According to r2SCAN, Ag1 Cl6 Cs2 Cu1 [I4/mmm] has a mean atomic volume of 27.3 A^3/atom.
At the SevenNet-0 (machine-learned potential) level, Ru2 Ta1 Ti1 [P4/mmm] shows a mean atomic volume of 15.4 A^3/atom.
At the PET-MAD-S 1.6 (machine-learned potential) level, Ga1 Ru2 Sc3 [P4/mmm] shows a mean atomic volume of 17.1 A^3/atom.
At the PBEsol level, Mg1 S1 [P42/mnm] shows a mean atomic volume of 23.5 A^3/atom. Experimentally, Mg1 S1 (Fm-3m) has a volume of 17.61 Å³/atom (diffraction).
According to PET-OMat-S (machine-learned potential), Sc9Bi3C2N [P-3m1] has a mean atomic volume of 18.9 A^3/atom.
At the r2SCAN+rVV10 level, Al4 Co1 Ir2 [R-3m] shows a mean atomic volume of 14.2 A^3/atom.
According to r2SCAN, In2 Mg6 Zn1 [P-62m] has a mean atomic volume of 21.4 A^3/atom.
According to HISS, Hf2ZrRu3Co3Al3 [Imm2] has a mean atomic volume of 14.1 A^3/atom.
At the r2SCAN level, C3 Ta2 Zr1 [C2/c] shows a mean atomic volume of 11.7 A^3/atom.
According to PBEsol, As4 Fe3 Mn8 Ni1 [P-43m] (remark: doubtful) has a mean atomic volume of 11.3 A^3/atom.
At the r2SCAN level, Pd4 Sb4 Ti3 [I-42m] shows a mean atomic volume of 21.2 A^3/atom.
According to HSE06+D3, RhSbSe4 [C2/m] has a mean atomic volume of 23.6 A^3/atom.
At the PET-OMat-S (machine-learned potential) level, Mo1 W8 [I4/mmm] shows a mean atomic volume of 16.1 A^3/atom.
At the PBEsol level, C4 Ce2 F1 Li3 O12 [P63/mmc] shows a mean atomic volume of 10.9 A^3/atom.
According to PBEsol, NbCrGaC [P63mc] has a mean atomic volume of 12.5 A^3/atom.
According to r2SCAN+rVV10, Co1 V11 [Immm] has a mean atomic volume of 12.8 A^3/atom.
According to vdW-DF3-opt2, As4 Cd1 Ga2 Si1 [I-42m] has a mean atomic volume of 23.8 A^3/atom.
According to PET-OMAD-S (machine-learned potential), Cu2BSe3 [Cmc21] has a mean atomic volume of 17.6 A^3/atom.
According to EAM (force field), Co2 Ni1 Pd2 [I4mm] has a mean atomic volume of 12.7 A^3/atom.
According to PBEsol, Mo1 Nb1 W4 [C2/m] has a mean atomic volume of 15.9 A^3/atom.
At the PBEsol+D3(BJ) level, 4H-GaSe shows a mean atomic volume of 23.2 A^3/atom. In experiments on it, the volume is 24.41 Å³/atom (diffraction).
At the PBEsol level, Cu2 O6 Pb3 Sr1 [C2] shows a mean atomic volume of 14.6 A^3/atom.
At the r2SCAN+rVV10 level, Co4 Ti5 W1 [P4/mmm] shows a mean atomic volume of 13.4 A^3/atom.
At the LDA level, ordered CsMg0.5Cd0.5Sb [P-4m2] shows a mean atomic volume of 33.5 A^3/atom.